Simulation summary

In experiments on SnBaO3 (Pm-3m), the volume is 13.87 Å³/atom (diffraction). cubic SnBaO3 was studied in GGA-PBEsol, where its V/N equals 14.0 Å3/atom.
hexagonal AlHf2O [P6_3/mmc] was studied in r²SCAN, where its V/N equals 15.4 Å3/atom.
Within revPBE0, BeHgZnTe3 [Imm2] is found to have a V/N of 29.1 Å3/atom.
Experimentally, MgGa (I41/a) has a volume of 19.16 Å³/atom (diffraction). MgGa [Pm-3m] was studied in PET-OMat-S (machine-learned potential), where its V/N equals 19.5 Å3/atom.